First-principles data

PBEsol run on BaAg₂AlSe₄ (space group #23), neutral vacant Al site, cell size N_atoms = 32 finished: N(E) within ~0.4 eV of EF = 0.312 states/eV per atom
BEEF-vdW run on (010)-oriented RuNi₄ surface (space group #71), d_slab = 7.1 Å (remark: doubtful: it includes the strain energy of another functional's geometry) finished: surface energy σ = 2.35 J/m2
r2SCAN run on Sc₃Mn₂IrSn₂Ge (space group #6) finished: N(E) within ~0.4 eV of EF = 0.495 states/eV per atom, spin polarisation near the Fermi level = -15.06 %, largest local magnetic moment (spin contribution) = 3.824 μ_B, mixing energy relative to Sc₃Mn₂IrGe₃ and Sc₃Mn₂IrSn₃ in the Amm2 structure = 11.03 meV per atom
rVV10 run on TaMoS₂Se₂ (space group #10), two-dimensional structure, 1-layer slab (remark: doubtful) finished: work function Φ = 5.95 eV
r2SCAN run on SrMgGa₄, (101̄0)-oriented film, around 12 Å in thickness, indices relative to the ordered structure's axes, outermost Ga exchanged for Pb finished: work function Φ = 4.01 eV
LDA run on Cu₃Ag₄AuAl (space group #8) (remark: doubtful: it includes the strain energy of another functional's geometry) finished: mixing energy relative to Ag₄Au₄Al and Cu₄Ag₄Al in the Cm structure = -1.971 meV per atom
HSE06 run on ordered In₀.₈₇₅Al₀.₁₂₅ (space group #225) (remark: doubtful) finished: N(E) within ~0.4 eV of EF = 0.539 states/eV per atom
r2SCAN run on Sc₆IrSb₂ (space group #157), neutral Sb antisite on the Sc site (11-fold site), 27-atom cell, chemical potentials of the pure elements finished: defect formation enthalpy ΔHf = 0.68 eV
HSE06 run on (100)-oriented Mo₂CoB₂ surface (space group #71), d_slab = 7.9 Å finished: theoretical band gap = 0.00 eV
HSE06 run on V₃Au₂ (space group #139), neutral vacant Au site, supercell size: 25 atoms, chemical potential limit: Au-rich (remark: doubtful: it includes the strain energy of another functional's geometry) finished: defect formation enthalpy ΔHf = 1.67 eV
optB88-vdW run on (100)-oriented Mg₂LaZn₄ surface (space group #139), d_slab = 6.9 Å finished: surface energy σ = 1.36 J/m2
r2SCAN run on Ag₃In (space group #139) finished: mean atomic volume = 18.4 Å3/atom; vs experiment: Ag3In (Pm-3m): volume = 17.79 Å³/atom (diffraction)
HSEsol run on (110)-oriented Ba₂MgBi₂ surface (space group #36), d_slab = 4.8 Å finished: ionization energy = 3.46 eV
HSE06 run on hexagonal BiPO₄ (space group #152), Sb on the P site, 1 of 6 replaced (remark: doubtful: it includes the strain energy of another functional's geometry) finished: substitution energy E_sub = 5.49 eV
LDA run on SnSe (space group #11), two-dimensional structure, 1-layer slab (remark: doubtful: the cells may differ in a second way, such as a distortion that only some of them made, so their differences needn't come from the stated change) finished: CBM depth below vacuum = 3.77 eV; vs experiment: SnSe (orthorhombic (GeS-type, Pnma)): electron affinity = 4.03 eV ((100) face, photoemission plus optical absorption)
PBEsol run on La₂NiGaO₆ (space group #12) finished: a-axis length = 9.407 Å, lattice parameter b = 5.378 Å, unit cell dimension c = 5.475 Å
r²SCAN+rVV10 run on Cs2TeCl4I2 (space group I4/mmm), neutral Cl vacancy, 36-atom cell, from the pure elements (remark: doubtful: it includes the strain energy of another functional's geometry) finished: defect formation enthalpy ΔHf = 2.11 eV
WC run on Zr₅Te₆ (space group #164), Na on the Zr site (site 1 of 4), 1 of 15 replaced (remark: doubtful: it includes the strain energy of another functional's geometry) finished: substitution energy E_sub = 1.59 eV
MS-PBEl run on SrMgNiGa (space group #160) finished: N(E) within ~0.2 eV of EF = 0.545 states/eV per atom, ⟨vF⟩ = 5.226 10⁵ m/s
r2SCAN run on Sc₅GeSe₅ (space group #2), neutral Ge antisite on the Sc site (site 3 of 3), cell size N_atoms = 33 finished: N(E) within ~0.4 eV of EF = 0.203 states/eV per atom
optB88-vdW run on (010)-oriented Mg₂Rh₃Si surface (space group #65), d_slab = 12.7 Å (remark: doubtful: it includes the strain energy of another functional's geometry) finished: surface energy σ = 1.81 J/m2
r²SCAN+D3(BJ) run on ZrTe₅ (space group #63), Sn on the Zr site, 1 of 6 replaced finished: a-axis length = 4.036 Å, lattice parameter b = 14.99 Å, unit cell dimension c = 13.72 Å, average nearest-neighbor distance at the 8-coordinate dopant site = 3.206 Å, change in average atomic volume = 2.417 %
MACE-MPA-0 (machine-learned potential) run on (112̄0)-oriented Rb₂K₂CdP₂ surface (space group #166), d_slab = 8.7 Å finished: surface energy σ = 0.23 J/m2
PBEsol+D3(BJ) run on ordered Si₀.₂₅Ge₀.₇₅S (space group #8) (remark: doubtful: it includes the strain energy of another functional's geometry) finished: mixing energy relative to SiS and GeS in the Cmc21 structure = 1.747 meV per atom
r²SCAN+SOC run on La2Rh3AuSb4 (space group P-4m2), neutral Rh-on-Sb antisite (site 3 of 3), 30-atom cell, from the pure elements (remark: doubtful: it includes the strain energy of another functional's geometry) finished: defect formation enthalpy ΔHf = 2.44 eV
revPBE0 run on KCu₃Se₂ (space group #12) finished: theoretical widest DOS gap near the Fermi level EF = 1.786 eV, theoretical electronic gap between occupied and empty levels = 1.786 eV
MACE-MPA-0 (machine-learned potential) run on Co₄BC (space group #43) (remark: doubtful: it relaxed to a cell whose proportions differ from the given one's by over 8%) finished: shear modulus (VRH average) = 53.11 GPa, Young's modulus (Voigt–Reuss–Hill average) = 146.3 GPa, highest Γ-point phonon frequency of the simulation cell = 623.0 1/cm, mixing energy relative to Co₂C and Co₂B in the Pnnm structure = 12.03 meV per atom, VRH Poisson's ratio = 0.378, polycrystalline longitudinal sound velocity = 5.928 km/s
HSEsol+SOC run on (112̄0)-oriented Ba₂AuP surface (space group #166), d_slab = 13.9 Å finished: theoretical direct band gap = 0.935 eV
r2SCAN run on ordered Hf₀.₂Ti₀.₈N (space group #139), Bi on the Hf site, 1 of 5 replaced finished: substitution energy E_sub = 9.31 eV
rMS-RPBEl run on (100)-oriented SrNiAs₂ surface (space group #63), d_slab = 8.7 Å finished: N(E) within ~0.2 eV of EF = 0.489 states/eV per atom
BEEF-vdW run on B2 NiAl (space group #221), Hf on the Al site, Hf doping level: 6.25% finished: N(E) within ~0.4 eV of EF = 0.451 states/eV per atom
r2SCAN run on (311)-oriented γ′-TiCo₃ surface, d_slab = 4.3 Å (remark: doubtful) finished: work function Φ = 4.23 eV